Calculated properties

- O2SrZn in P4/mmm: HSE06 hybrid DFT (remark: doubtful) calculated band gap 0.6 eV [measured: O2SrZn (Pnma): band gap 3.95 eV (nanostructure, optical absorption edge)]
- ilmenite NiO3Ti, under 8 GPa pressure: PBEsol+DMFT calculated band gap 3.2 eV
- Ba2OTe in P4/nmm: rSCAN calculated band gap 2.2 eV [measured: optical gap 3.0 eV (approximate value)]
- Mo2Se8TaV in P3m1, uniaxial strain ε = -0.75% along [11-20]: mBEEF calculated band gap 0.0 eV